[r2SCAN meta-GGA] GaSn2Bi [I-42d]: ΔHf = 0.04 eV atom⁻¹
[GGA-PBEsol] Sc4RhIn [F-43m], wavelength: 633, thickness: 10: ⟨σ_abs⟩/V over the 400–700 nm band for a small sphere in H₂O = 16.9 μm² per μm³, ⟨σ_abs⟩/V over the 700–1350 nm band for a small sphere in H₂O = 5.3 μm² per μm³, mean interband contribution to Im ε between 800 and 2500 nm = 41.0
[r2SCAN meta-GGA] Cu8Ga [I4/mmm]: magnetic moment per atom = 0.00 μB/atom
[r2SCAN meta-GGA] Sr3Ga2O6 [R-3]: compression modulus = 98 GPa
[r2SCAN meta-GGA] Au5Cd8 [I-43m]: cell volume per atom = 19.2 Å³/atom
[r2SCAN meta-GGA] LaAgOTe [P4/nmm]: κph,a (300 K, r2SCAN BTE) = 1.73 W/m-K, BTE-calculated b-direction phonon thermal conductivity κph at room temperature in r2SCAN = 1.73 W/m-K, lattice thermal conductivity κL in the c direction at room temperature from the phonon BTE with the r2SCAN functional = 0.69 W/m-K, Λ50 at room temperature (phonon BTE, r2SCAN) = 3.2 nm, lattice contribution to the thermal conductivity at room temperature (directional average, single isotope per element, r2SCAN + BTE) = 1.38 W/m-K, four-phonon scattering fraction for heat-carrying modes at room temperature from the Boltzmann transport equation with r2SCAN = 13.0 %
[r2SCAN meta-GGA] Zr4TlC2 [Cmcm], (130) slab: WF = 3.62 eV
[r2SCAN+DMFT at 600 K with a fixed double counting, paramagnetic, with an assumed rate for phonons] MnCoGa2 [P4/mmm]: ρ(T = 600 K) calculated within DMFT = 157 μΩ·cm, DMFT Seebeck coefficient at 600 K = 3.7 μV/K
[r2SCAN+rVV10] downeyite (selenium dioxide), (100) slab: surface energy γ = 0.45 J/m2
[r2SCAN+U] BaLaSmCuO5 [Cmmm]: shear modulus = 63 GPa, E-modulus = 163 GPa
[an optimally tuned hybrid with spin-orbit coupling] BaSi4O9 [P-6c2]: calculated band gap Eg = 8.04 eV
[r2SCAN meta-GGA] Al5As3S3 [Cm]: compression modulus = 55 GPa
[r2SCAN meta-GGA] glaserite-type Rb1.5Na0.5RuO4: density = 4.03 g cm⁻³, E_hull (compound itself excluded from the hull) = 2 meV/atom, cohesive energy per atom = 4.22 eV atom⁻¹
[r2SCAN meta-GGA] FeRh3Al4 [P4/mmm] (remark: the magnetic order is undecided): magnetic moment per atom = 0.07 μB/atom
[r2SCAN+rVV10, Reuss's bound at 300 K] Sc3InO [Pm-3m]: Reuss bulk modulus KR at room temperature (r2SCAN) = 102.3 GPa
[r2SCAN meta-GGA] GaAlBr4 [Pnna]: average electron effective mass = 1.62 m0
[r2SCAN meta-GGA] zinc silicate [Pbca]: ε(0) = 8.1 [expt.: Zn2SiO4 (R-3): static permittivity 6.6 (polycrystal, millimetre-wave dielectric measurement)]
[r2SCAN meta-GGA] D023 HfAl3 [I4/mmm]: magnetic moment per atom = 0.00 μB/atom
[the Boltzmann equation for a metal (r2SCAN, scaled by Ziman's formula, with PBEsol's spin-orbit correction)] Hf2ZrSb [Cmcm]: electrical resistivity due to phonon scattering at 77 K in the Ziman approximation, using r2SCAN with any correction for spin-orbit interaction = 11.90 μΩ·cm
[LDA against the same mixture relaxed again] scandium digermanide [Cmcm], compare: mixture: LDA energy relative to the mixture of competing phases = -51 meV/atom
[r2SCAN+rVV10] MgZn2Te3 [Imm2]: cell volume per atom = 29.8 Å³/atom
[r2SCAN meta-GGA] GdFe4B [P6/mmm]: magnetic moment per atom = 0.23 μB/atom
[r2SCAN meta-GGA] Co4Ru3 [I4/mmm], (101) slab: surface energy γ = 2.53 J/m2
[a fit to the RPA's screening (on r2SCAN's bands)] CaGaGeH [P3m1]: screening wave vector = 1.23 Å⁻¹